Computed values

B2 CuPd (space group Pm-3m), substitutional Co on the Cu site (CoCu), sublattice concentration 1/16
functional: PET-OMat-S (machine-learned potential)
energy of substitution: 0.56 eV

wurtzite AlP (space group P63mc), (11-20) surface, 7.7 Å film
functional: WC
valence band maximum below the vacuum level: 5.88 eV

orthorhombic Hf3N8Nb5 (space group Amm2)
functional: PET-MAD-S 1.6 (machine-learned potential)
volume per atom: 11.2 Å3/atom

trigonal Ba3Nb2O15Sr2Ta2 (space group P3m1)
functional: DFT (PBE)
harmonic average of the effective mass of holes over crystal directions: 1.473 m_0

C54 titanium disilicide, (100) facet, 7.1 Å thick
functional: WC
workfunction: 3.94 eV
lab value: TiSi2 (Fddd): work function 3.95 eV

monoclinic GeSe4Sn (space group P2/m), ultrathin sheet, 1L nanosheet
functional: r2SCAN+rVV10
EA: 5.61 eV

monoclinic C4Cr3Nb (space group C2/m)
functional: PET-OMat-S (machine-learned potential)
Voigt–Reuss–Hill shear modulus: 120.7 GPa
Young's modulus (Voigt–Reuss–Hill average): 303.3 GPa
ν (Hill average): 0.257
longitudinal acoustic velocity (polycrystalline average): 7.500 km s⁻¹
shear sound speed (polycrystalline): 4.290 km s⁻¹
Debye temperature (elastic): 672.4 K

tetragonal InBi (indium monobismuthide) (space group P4/nmm), (100) facet, 9.8 Å thick
functional: RPBE
calculated bandgap energy: 0.00 eV

PbSnTe2, thin film exposing the (110) face, ~10 Å thick ({100} of the parent cubic lattice), outermost Sn replaced by Ge
functional: DFT (PBEsol)
average distance from each atom to its closest neighbor: 3.034 Å
thickness between the outermost atoms: 6.297 Å
nearest-neighbor distance between a substituted site and the rest of the film: 2.820 Å

rhombohedral NiRu (space group R-3m), neutral B interstitial (B_{i}), nickel-rich, 32 atoms/cell
functional: DFT (PBE)
remark: doubtful: it includes the strain energy of another functional's geometry
defect formation energy: 0.19 eV

wurtzite InSb (space group P63mc), (11-20) surface, 4.6 Å film
functional: DFT (PBEsol)
valence band maximum below the vacuum level: 5.01 eV
lab value: InSb (F-43m): ionisation energy 4.77 eV (photothreshold)

tetragonal Ge2NbO8Sc (space group I-4m2)
functional: DFT (PBEsol)
compression modulus: 207 GPa

NbB2 (niobium diboride), thin film exposing the (11-20) face, roughly 9 Å in thickness, outermost Nb sites occupied by W
functional: DFT (PBEsol)
D(E) averaged from about 0.2 eV below to about 0.2 eV above E_F: 0.403 states/eV per atom

orthorhombic CGe2Si3 (space group Imm2)
functional: PET-MAD-S 1.6 (machine-learned potential)
volume per atom: 16.9 Å3/atom

2H-stannic sulfide, substitutional N on the S site (NS), +1.6% biaxial strain in the (0001) plane, 1/18 doping
functional: PBE+D3(BJ)
energy of substitution: 3.09 eV

orthorhombic Ba2BiSbZn (space group Ima2)
functional: DFT (PBE)
ΔE_mix vs. Ibam Ba2ZnBi2 and Ibam Ba2ZnSb2: 2.097 meV atom⁻¹

In3Ga2AlN6 (space group Cm), Ge substituting for Ga (site 1 of 2), 1 in 6
functional: BLYP+D3
remark: doubtful: it includes the strain energy of another functional's geometry
energy of substitution: 1.62 eV

hexagonal C2GaNb (space group P63mc), neutral interstitial Nb (Nb_{i}), relative to the pure elements, supercell of 32 atoms
functional: PBE+rVV10L
remark: doubtful: it includes the strain energy of another functional's geometry
defect formation energy: 0.73 eV

monoclinic Cd3HgTe4 (space group Cm)
functional: DFT (PBEsol)
calculated smallest valence-to-conduction band gap at the same k-point: 0.198 eV
lab value: Cd0.75Hg0.25Te (alloy, F-43m): optical gap 1.03 eV (film, electrodeposited, annealed at 300 C, optical absorption)

rhombohedral BiSbSeTe2 (space group R3m), ultrathin sheet, 1L nanosheet
functional: DFT-LDA
remark: doubtful
valence band maximum below the vacuum level: 5.20 eV

hexagonal Be2Mn (space group P63/mmc), neutral vacant Be site (VBe) (site 1 of 2), beryllium-rich, 36 atoms/cell
functional: vdW-DF-cx
remark: doubtful: it includes the strain energy of another functional's geometry
defect formation energy: 2.26 eV

elemental gallium-I
functional: DFT-LDA
volume per atom: 18.7 Å3/atom
lab value: volume 19.47 Å³/atom (diffraction)

zinc-blende GaSb (space group F-43m), (110) surface, 17.6 Å film
functional: r2SCAN meta-GGA
remark: doubtful: it includes the strain energy of another functional's geometry
E_surf: 0.56 J/m^2

tetragonal HfTiO4 (hafnium titanate) (space group I-4m2)
functional: DFT (PBEsol)
lattice constant a: 3.885 Å
c: 10.04 Å
D_calc: 6.364 g/cm^3
average distance from each atom to its closest neighbor: 1.978 Å
shortest interatomic distance d_min: 1.966 Å
lab value: HfTiO4 (Pbcn): density 7.21 g/cm³